Computed values

According to CHGNet 0.3.0 (machine-learned potential), Pb$_2$CrWO$_6$ (space group Fm$\bar{3}$m) (-1.6% strain applied along the [110] axis) has a volume of 13.0 Å³ per atom. At the r2SCAN level, CrZn$_3$ (space group I4/mmm) (ferromagnetic (100) planes stacked antiferromagnetically) shows a volume of 14.4 Å³ per atom. According to rVV10, C$_{18}$H$_{10}$Te$_4$ (space group P$\bar{1}$) has a volume of 12.9 Å³ per atom. At the EAM (force field) level, Ta$_2$MoPd$_9$ (space group P4/mmm) shows a volume of 15.6 Å³ per atom. According to PBEsol, WMo$_2$NbO$_8$ (space group P2/m) has a volume of 11.0 Å³ per atom. According to PBEsol, Y2Pt4In3 (space group P-3m1) (remark: doubtful: it relaxed to a cell whose proportions differ from the given one's by over 8%) has a volume of 19.5 Å³ per atom. At the PBEsol level, Ta$_2$WMo$_6$ (space group C2/m) (+2% strain applied along the [001] axis) shows a volume of 15.9 Å³ per atom. At the r2SCAN+rVV10 level, PbSi4C (space group P3m1) shows a volume of 18.5 Å³ per atom. According to GFN1-xTB (tight binding), TaW3Se8 (space group Pmm2) has a volume of 18.5 Å³ per atom. At the r2SCAN+D3(BJ) level, ReTa3S6Se2 (space group Imm2) (ε_biax = +3% in the (010) plane) shows a volume of 20.4 Å³ per atom. According to WC, Ba$_2$CdSe$_2$F$_2$ (space group P$\bar{4}$m2) has a volume of 24.4 Å³ per atom. According to r2SCAN, B$_5$SbAs$_4$ (space group R3m) has a volume of 14.6 Å³ per atom. According to SOGGA11, MgZr$_2$Mo (space group P4/mmm) (+0.75% strain applied along the [001] axis) (remark: doubtful: it relaxed to a cell whose proportions differ from the given one's by over 8%) has a volume of 21.6 Å³ per atom. At the SevenNet-l3i5 (machine-learned potential) level, SrAuIn (space group Pnma) shows a volume of 27.2 Å³ per atom. According to r2SCAN, Cs$_2$HfClBr$_5$ (space group I4mm) has a volume of 35.9 Å³ per atom. At the r2SCAN level, Ta7Mo (space group P4/mmm) (+2% biaxial strain in the (001) plane) shows a volume of 18.0 Å³ per atom. According to r2SCAN, WPt$_5$ (space group P4/mmm) (at p = 8 GPa) has a volume of 15.0 Å³ per atom. According to rev-vdW-DF2, S (space group Pnnm) (at 4.5 GPa) has a volume of 20.5 Å³ per atom. Experimentally, S (Pnnm) at ambient pressure has a volume of 26.05 Å³/atom (diffraction). According to PBEsol, Ni3Cu3Ga2 (space group Pmmm) (+3% biaxial strain in the (010) plane) has a volume of 11.6 Å³ per atom. According to MACE-MPA-0 (machine-learned potential), Co$_3$Pt$_2$Cu (space group C2/m) (biaxially strained by -1.5% in the (001) plane) has a volume of 12.8 Å³ per atom. At the PET-OMAD-S (machine-learned potential) level, Tl$_2$Al$_2$SeS$_3$ (space group C2/m) shows a volume of 28.3 Å³ per atom. At the LDA level, Ta$_2$Co$_2$Al (space group P4/mbm) (biaxially strained by -1.5% in the (001) plane) shows a volume of 13.5 Å³ per atom. According to PET-OMat-S (machine-learned potential), MnV5B8 (space group C2) (-1% biaxial strain in the (100) plane) has a volume of 8.3 Å³ per atom. At the r2SCAN level, ScAgCu$_2$F$_8$ (space group I$\bar{4}$) (biaxially strained by +2.4% in the (001) plane) shows a volume of 12.3 Å³ per atom.